Computed values

We ran r2SCAN0 on CsPF6 (Fm-3m) and found that its atomic volume is 24.4 Å^3/atom. When BaLi2 (P6_3/mmc) is calculated with r2SCAN, the atomic volume is 35.5 Å^3/atom. We ran r2SCAN on Pt2YSi (Pnma) and found that its atomic volume is 17.4 Å^3/atom. When GaSr2AsO6 (R-3) is calculated with r2SCAN, the atomic volume is 11.2 Å^3/atom. When VAlLi2O4 (Imma) is calculated with r2SCAN+U, the atomic volume is 8.5 Å^3/atom. When Na2CdO2 (Cc) is calculated with r2SCAN, the atomic volume is 14.8 Å^3/atom. When Ba2FeTiO6 (R3m) is calculated with r2SCAN, the atomic volume is 13.3 Å^3/atom. When HfNa2Se3 (C2/m) is calculated with PBE, the atomic volume is 24.3 Å^3/atom. When FeCoBa2O6 (I4/mmm) is calculated with r2SCAN+U, the atomic volume is 12.7 Å^3/atom. When CuKTe (P6_3/mmc) is calculated with r2SCAN, the atomic volume is 28.6 Å^3/atom. Experimentally, it has a volume of 28.57 Å³/atom (diffraction). When NiPd4In5 (P4/mmm) is calculated with r2SCAN, the atomic volume is 17.0 Å^3/atom. When MoK3Cl5 (Cmcm) is calculated with r2SCAN+U+rVV10, the atomic volume is 26.7 Å^3/atom.